Compound	Space group	System	Theory	Remark	Result	experiment
GaAlAsBi	P3m1, #156	-	DFT-LDA	without LO-TO splitting	highest optical phonon frequency at Γ 317 cm-1	-
Ag7Pt	Fm-3m, #225	-	DFT (PBEsol)	-	bulk elastic modulus 138 GPa	-
Cs2AuH5	I4mm, #107	-	DFT (PBEsol)	-	bulk elastic modulus 12 GPa	-
MgLaAgSiGe	C2221, #20	-	SevenNet-0 (machine-learned potential)	-	E_form -0.56 eV per atom	-
Ni4AuAl3	P4/mmm, #123	-	PET-OMat-S (machine-learned potential)	without LO-TO splitting	highest optical phonon frequency at Γ 348 cm-1	-
WCuNi2	I-4m2	on the lattice of WPtNi2	DFT-LDA	-	magnetic moment 0.00 μB per atom	-
CuMo5	Cmmm, #65	same cell size and shape as TiMo5	WC	-	mean density of states in a window of roughly ±0.2 eV centred on E_F 1.244 states/eV per atom	-
Tm2In	P63/mmc, #194	at 3 gigapascals	DFT (PBEsol)	-	cell length a 5.198 Å; unit cell dimension c 6.578 Å; calculated density 9.769 g/cm3; ⟨d_NN⟩ 3.097 Å; minimum distance from In to its nearest neighbors 3.001 Å; longest center-to-vertex distance in the In coordination polyhedron 3.422 Å	Tm2In (P63/mmc) at ambient pressure: a = 5.274, c = 6.621 Å (powder)
HfW2TiO8	Imm2, #44	-	r2SCAN meta-GGA	-	volume 11.4 Å³/atom	-
ZnSiAs2	R3m, #160	-	HSE06 hybrid DFT	-	volume 22.0 Å³/atom	-
Fe2CoPtNi2	P4mm, #99	-	PBEsol+DMFT	-	maximum long-time d-shell magnetic moment in the paramagnetic phase 2.429 Bohr magnetons; largest instantaneous d-shell magnetic moment 2.706 Bohr magnetons	-
NaScBi2O6	R3, #146	-	N12	-	hole eff. mass (directional harmonic avg.) 2.114 m0	-
CsLiH2	R3m, #160	-	HSE06 hybrid DFT	doubtful	hole eff. mass (directional harmonic avg.) 0.887 m0	-
In5AlP4As2	P3m1, #156	+1.6% equibiaxial strain in (0001)	PET-MAD-S 1.6 (machine-learned potential)	without LO-TO splitting	highest optical phonon frequency at Γ 418 cm-1	-
RbBrF2	P63/mmc, #194	-	r2SCAN meta-GGA	-	calculated density 3.125 g/cm3; ⟨d_NN⟩ 2.190 Å; cell length a 4.609 Å; unit cell dimension c 11.75 Å; average Rb-site bond length (6 nearest neighbors) 2.829 Å	-
Ta5V2	R-3m, #166	-	r2SCAN meta-GGA	-	theoretical VBM–CBM gap 0.00 eV	-
LaScZn4	P6/mmm, #191	-	r2SCAN meta-GGA	-	electron-phonon resistivity at 300 K 50.1 uOhm cm	-
Lu2N	R-3m, #166	-	HSEsol	-	volume 18.3 Å³/atom	-
La3MgN	P4/mmm, #123	-	PET-OMat-S (machine-learned potential)	without LO-TO splitting	highest optical phonon frequency at Γ 336 cm-1	-
Cd2Hg3STe4	Cm, #8	-2.4% uniaxial strain parallel to [010]	r2SCAN meta-GGA	-	longest center-to-vertex distance in the Cd coordination polyhedron 2.858 Å; strain averaged over the two transverse directions 0.814 %	-
V4ZnAlN2	P-6m2, #187	-	HSEsol	-	volume 11.1 Å³/atom	-
Cs4AgI3	Cmmm, #65	at 8 gigapascals	HISS+SOC	-	volume 38.2 Å³/atom	-
HfSHBr	R3m, #160	-	r²SCAN+rVV10	-	volume 17.7 Å³/atom	-
Pb2Fe2OS2F2	I4/mmm, #139	at 4 gigapascals	r2SCAN meta-GGA	doubtful: two programs disagree under PBEsol	magnetic moment 0.89 μB per atom	-
TiMn2	I4/mmm, #139	-	r2SCAN meta-GGA	without LO-TO splitting	highest optical phonon frequency at Γ 333 cm-1	-
Ba2Cu3AgO4	C2/m	+2% uniaxial strain along [010]	r2SCAN meta-GGA	-	E_strained − E_unstrained 1.626 meV/atom; uniaxial tensile stress (negative in compression) 1.502 GPa	-
CaMg2Pt2	I4/mmm, #139	-	DFT (PBEsol)	-	stiffness matrix element C33 155.4 GPa; stiffness matrix element C44 21.59 GPa; orientationally averaged unscreened plasma frequency 5.307 eV; ω_p (basal plane) 4.295 eV; Drude plasma energy ħω_p along the c axis 6.899 eV; bulk resistivity × MFP, directional mean 14.50 10⁻¹⁶ Ω m²	-
W2N	Pmmn, #59	-	r²SCAN+SOC	-	volume 12.1 Å³/atom	-
W3Mo5	P4mm, #99	-	TM	doubtful	mean density of states in a window of roughly ±0.2 eV centred on E_F 0.489 states/eV per atom	-
HgSnBiAs	I212121, #24	-	OFR2	-	volume 32.5 Å³/atom	-
Pb2Ge2PAs3	C2	-	DFT (PBEsol)	-	volume 24.7 Å³/atom	-
Nb4Ta4SiGe3	Amm2	-	r2SCAN meta-GGA	doubtful	mean density of states in a window of roughly ±0.4 eV centred on E_F 0.505 states/eV per atom	-